{"formula": "CoSi₂", "sg": "P6/mmm, hexagonal", "xc": "DFT-LDA", "density of states within about 0.2 eV of the Fermi level [states/eV per atom]": 0.992, "mean Fermi velocity [10⁵ m/s]": 3.614, "largest spin moment on one atom [μB]": 0.004}
{"formula": "ZrWSi", "sg": "P6̄2m, hexagonal", "xc": "AM05", "density of states within about 0.2 eV of the Fermi level [states/eV per atom]": 0.977}
{"formula": "B2 AlNi", "sg": "Pm-3m", "case": "+1.5% biaxial strain in the (111) plane", "xc": "WC", "density of states within about 0.2 eV of the Fermi level [states/eV per atom]": 0.434, "mean Fermi velocity [10⁵ m/s]": 7.139}
{"formula": "NbPtS₄", "sg": "C2/m, monoclinic", "xc": "PBE+D3(BJ)", "density of states within about 0.2 eV of the Fermi level [states/eV per atom]": 0.620}
{"formula": "W₃Mn₃B₄", "sg": "Amm2, orthorhombic", "case": "under uniaxial strain of +1% in the [001] direction", "xc": "GGA-PBEsol", "density of states within about 0.2 eV of the Fermi level [states/eV per atom]": 0.561, "spin polarisation near the Fermi level [%]": 15.62, "largest spin moment on one atom [μB]": 1.864, "energy relative to the unstrained cell [meV/atom]": 1.219, "uniaxial stress, positive in tension [GPa]": 4.090}
{"formula": "MnFeCo2Ni4", "sg": "Pmm2", "case": "-2% uniaxial strain along [100]", "xc": "GGA-PBEsol", "density of states within about 0.2 eV of the Fermi level [states/eV per atom]": 1.025, "spin polarisation near the Fermi level [%]": -27.42, "largest spin moment on one atom [μB]": 3.058}
{"formula": "PtSTe", "sg": "Cm", "xc": "GGA-PBEsol", "density of states within about 0.2 eV of the Fermi level [states/eV per atom]": 0.512}
{"formula": "HfZr₂VN₄", "sg": "P4mm, tetragonal", "xc": "LAK", "density of states within about 0.2 eV of the Fermi level [states/eV per atom]": 0.279, "spin polarisation near the Fermi level [%]": 17.87, "largest spin moment on one atom [μB]": 2.161}
{"formula": "ZnAl₂Te₄", "case": "2D sheet", "xc": "PBE+D3(BJ)", "density of states within about 0.2 eV of the Fermi level [states/eV per atom]": 0.208}
{"formula": "CuCo3PtNi3", "sg": "P-4m2", "xc": "GGA-PBEsol", "density of states within about 0.2 eV of the Fermi level [states/eV per atom]": 1.150, "spin polarisation near the Fermi level [%]": -68.54, "largest spin moment on one atom [μB]": 1.772}
{"formula": "Li₄Na₂HgPb", "sg": "P4/mmm, tetragonal", "case": "(001) plane strained biaxially by +1.6%", "xc": "WC", "density of states within about 0.2 eV of the Fermi level [states/eV per atom]": 0.419}
{"formula": "B2 YZn", "sg": "Pm-3m", "xc": "r2SCAN meta-GGA", "density of states within about 0.2 eV of the Fermi level [states/eV per atom]": 0.896, "mean Fermi velocity [10⁵ m/s]": 3.899, "shear modulus (Hill average) [GPa]": 38.85, "Young's modulus (Hill average) [GPa]": 97.38, "elastic constant C11 [GPa]": 101.1, "elastic constant C12 [GPa]": 48.07, "observed": "C11 = 94 GPa, C12 = 46.5 GPa (single crystal, single-crystal measurement)"}